[AM05] WSSe, sheet (remark: doubtful): electron affinity = 4.1 eV
[r²SCAN] W3Ge2Si4 (space group #139), neutral Si vacancy (V_Si) (next to 4 Ge, 1 Si and 5 W), 36-atom cell, μi = μi(pure element) (remark: doubtful: it includes the strain energy of another functional's geometry): formation energy = 1.7 eV
[SevenNet-0+D3(BJ) (machine-learned potential)] 2H-tin disulfide (space group #164), sheet, number of layers: 4: cleavage energy = 0.3 J/m²
[GGA-PBEsol] YBi3Cl12 (space group #229) (remark: doubtful: the cell and its end members may not have kept one structure): energy of mixing from BiCl3 and YCl3 in the Pm-3m structure = 10.24 meV/atom
[GGA-PBEsol] ScNi4N5 (space group #123): volume = 14 Å³ per atom
[GGA-PBE] A15 Mo3Al, neutral Mo vacancy (V_Mo), simulation box of 32 atoms: density of states within about 0.4 eV of the Fermi level = 0.577 states/eV per atom
[GGA-PBE] Li4Au2GaP (space group #8): density of states within about 0.4 eV of the Fermi level = 0.224 states/eV per atom
[PBE+D3(BJ)] ordered Mo0.5W0.5Se2 (space group #187), S substitutional on Se (S_Se) (next to 3 W), 1 out of 16: substitution energy = -0.6 eV
[GGA-PBEsol] yttrium platinum bismuthide (YPtBi) (space group #160), Zn substitutional on Pt (Zn_Pt), doped with 12.5% zinc and biaxially strained by -1.5% in the (111) plane: lattice constant a = 4.631 Å, lattice constant c = 11.76 Å, mean distance from the doped site to its 8 nearest neighbours = 2.905 Å, change in volume per atom = 0.949 %
[LDA] gallium nitride (GaN), (110) film, ≈8 Å thick, Ga → B substitution at the outermost Ga sites: ionization energy = 6.2 eV
[HSE06@PBE] epsilon-gallium telluride (space group #187), sheet, number of layers: 3: ionization energy = 5.0 eV; vs experiment: GaTe (C2/m): ionisation energy 4.95 eV
[MACE-MPA-0 (machine-learned potential)] MoFeB (space group P-62m): volume = 10 Å³ per atom
[HSE06@PBE] PbSnTe2(110) slab (space group #123), 16.2-Å-thick slab: ionization energy = 4.3 eV
[LDA] Sb2S2BrI (space group Pmn21), sheet, 2 layers: ionization energy = 5.9 eV
[PBE+D3] BiSb3Se2Te4 (space group #8), neutral Te vacancy (V_Te) (site 4 of 4), 30-atom cell, μi = μi(pure element) (remark: doubtful: it includes the strain energy of another functional's geometry): formation energy = 1.5 eV
[rev-vdW-DF2] MnBi2S2Te2 (space group #160), sheet, number of layers: 2 (remark: doubtful): work function = 4.0 eV
[PBE+D3(BJ)] NbMoS2Se2 (space group #187), Sb substitutional on Se (Sb_Se), 1 out of 8: substitution energy = 1.3 eV
[GGA-PBE] AgPt (space group #123): bulk modulus = 146 GPa
[PBE+D3] ordered Sn0.5Ge0.5S1.25Se0.75 (space group #8) (remark: doubtful: it includes the strain energy of another functional's geometry): energy of mixing from Sn4S5Se3 and Ge4S5Se3 in the Cm structure = 9.442 meV/atom
[r²SCAN] ordered Mg0.75Zn0.25Ge0.5Si0.5N2 (space group #1): mean distance from Mg to its 4 nearest neighbours = 2.084 Å
[GFN1-xTB (tight binding)] Al5InP6 (space group #157): volume = 22 Å³ per atom
[LDA] ordered K0.8Na0.2Cl(100) slab (space group #12), 19.1-Å-thick slab: surface energy = 0.5 J/m²
[r²SCAN] A15 trivanadium silicide (space group #223): volume = 13 Å³ per atom; vs experiment: volume 13.30 Å³/atom (diffraction)
[PBEsol+D3] Mg3ZnCd2Te6(010) slab (space group #8), 13.6-Å-thick slab: electron affinity = 3.6 eV
[GGA-PBEsol] ordered Ge0.5Sn1.5SiN4 (space group #6): electron effective mass = 0.24 electron masses
[HSE06@PBE] GeSi2N4(010) slab (space group #11), 6.0-Å-thick slab: ionization energy = 7.0 eV
[PET-MAD-S 1.6 (machine-learned potential)] Ga5AlAsSb5 (space group #25), neutral Ga-on-Sb antisite (Ga_Sb) (site 5 of 5), 24-atom cell, μi = μi(pure element): formation energy = 1.3 eV
[GGA-PBEsol] zirconium (Zr), (0001) film, ≈13 Å thick, Zr → Nb substitution at the outermost Zr sites: work function = 4.4 eV
[PBE+D3(BJ)] antimony selenoiodide (SbSeI) (space group #62), Bi substitutional on Se (Bi_Se), 1 out of 8: substitution energy = 1.4 eV
[GGA-PBEsol] Mg2ZnO3 (space group #139), N substitutional on O (N_O) (next to 2 Mg and 4 Zn), doped with 16.7% nitrogen and biaxially strained by +0.75% in the (001) plane: lattice constant a = 3.019 Å, lattice constant c = 12.78 Å, mean distance from the doped site to its 6 nearest neighbours = 2.131 Å, change in volume per atom = 1.427 %
[GGA-PBE] calcium sulfate (CaSO4) (space group #180), neutral S vacancy (V_S), simulation box of 36 atoms: net spin moment of the cell = 2 μB, largest spin moment on one atom = 0.945 μB
[PBE+D3(BJ)] TiSnS2Te2 (space group #156), neutral Te vacancy (V_Te) (next to 3 Ti), simulation box of 24 atoms: density of states within about 0.4 eV of the Fermi level = 0.710 states/eV per atom